Simulation summary

| compound | symmetry | system | theory | result | experimental value |
|---|---|---|---|---|---|
| CaTiN2 | I41/amd, #141 | - | DFT (PBEsol) | spectral reflectance at 589 nm 40.61 %; RI at 589 nm 3.953; absorption index k at 589 nm 1.446; RI at 193 nm 1.595; absorption index k at 193 nm 1.483 | - |
| Lu3RuGa2Zn3 | P-62m, #189 | - | DFT (r2SCAN) | compression modulus 91 GPa | - |
| Ni4Cu3 | I4/mmm, #139 | (001) in-plane biaxial strain of -0.75% | MACE-MPA-0 (machine-learned potential) | strain energy 0.829 meV/atom; avg. in-plane stress (+ = tension) -1.599 GPa | - |
| Rh2Pt2Ni3Al7 | P4/mmm, #123 | - | r2SCAN+rVV10 | cell volume per atom 13 Å³/atom | - |
| Ti5Ga6 | Cmmm | - | DFT (r2SCAN) | unit cell dimension a 4.026 Å; length of lattice vector b 27.84 Å; cell length c 3.103 Å; mass per unit volume 6.279 g/cm³; mean distance to the closest neighbouring atom 2.568 Å | - |
| NaLaNiCuAs2 | P-6m2, #187 | (0001) in-plane biaxial strain of +0.8% | DFT (r2SCAN) | (0001) out-of-plane strain -0.677 % | - |
| trirutile-type MgBi2O6 | - | - | PBEsol+D3(BJ) | computed energy band gap 0.2 eV | band gap 1.66 eV (trirutile, powder, UV-Vis diffuse reflectance) |
| Ba2OsP2 | I4/mmm, #139 | under an applied pressure of 4 GPa | AM05 | net magnetization 0.0 μB/atom | - |
| HfTiCSi | Pm, #6 | (100) in-plane biaxial strain of +2% | DFT (r2SCAN) | cell volume per atom 15 Å³/atom | - |
| LiRuO3 | R-3c, #167 | - | RPA@r2SCAN | formation enthalpy -1.3 eV per atom | - |
| MnGe | P213, #198 | +2% biaxial strain in (111), no Poisson relaxation | DFT (r2SCAN) | density of states N(E) averaged over approximately EF ± 0.2 eV 0.579 states/eV per atom; spin polarisation in the vicinity of the Fermi level -13.04 %; largest single-site spin moment (m_max) 3.045 Bohr magnetons | unstrained MnGe (B20 cubic, P213): ordered moment 1.83 μB (for Mn, 10 K, neutron powder diffraction) |
| Ti2Ta5 | I4/mmm | -2.4% biaxial strain in the (100) plane | DFT (PBEsol) | density of states N(E) averaged over approximately EF ± 0.2 eV 1.632 states/eV per atom; strain energy 13.98 meV/atom; avg. in-plane stress (+ = tension) -4.691 GPa | - |
| C6F4I2 | P21/c, #14 | (001) in-plane biaxial strain of +2% | r2SCAN+rVV10+SOC | hole effective mass mh* harmonically averaged over directions 1.842 m_0 | - |
| GaScO3 | R3m, #160 | - | rev-vdW-DF2 | computed energy band gap 1.9 eV | - |
| BaAuSn3 | I4mm, #107 | (001) in-plane biaxial strain of -2% | hybrid DFT (HSE06) | density of states N(E) averaged over approximately EF ± 0.2 eV 0.204 states/eV per atom | - |
| ordered Y2Si0.5Ge0.5S | Cmmm, #65 | - | DFT (PBEsol) | density of states N(E) averaged over approximately EF ± 0.2 eV 0.203 states/eV per atom | - |
| CaCuAsF | P4/nmm, #129 | -0.5% strain applied along the [100] axis | hybrid DFT (HSE06) | computed energy band gap 0.0 eV | - |
| Zn2Ni12CuAg | Cmmm, #65 | - | DFT (PBEsol) | cell volume per atom 11 Å³/atom | - |
| Lu3Si5N9O | Pbcm, #57 | - | DFT (r2SCAN) | formation enthalpy -1.7 eV per atom | - |
| ordered LaCuAl0.5In0.5Ga2 | Pmm2, #25 | - | mBEEF | computed energy band gap 0.0 eV | - |
| L12 AuCu3 | Pm-3m | +1.2% shear strain between [001] and [110] | DFT (r2SCAN) | mean distance to the closest neighbouring atom 2.631 Å; distance from copper to the closest atom in its first coordination shell 2.631 Å; distance from copper to the furthest atom in its first coordination sphere 2.653 Å | - |
| Cd4Mg3ZnS2Te6 | Cm | +1.5% shear strain between [010] and [100] | PET-OMAD-S (machine-learned potential) | strain energy 0.268 meV/atom; shearing stress (τ) 0.186 GPa | - |
| Zr4N2O5 | I4cm | +2% biaxial strain in the (110) plane, other dimensions held | DFT (PBEsol) | minimum optical phonon frequency ω_min at the Γ point (imaginary modes negative) 94.35 cm^-1; average electronic part of the relative permittivity 6.593; static refractive index n(0) averaged over directions 2.568 | - |
| Rb2CrCl2Br2 | I4/mmm, #139 | in the unit cell of Rb2MgCl2Br2 | DFT (r2SCAN) | net magnetization 0.6 μB/atom | - |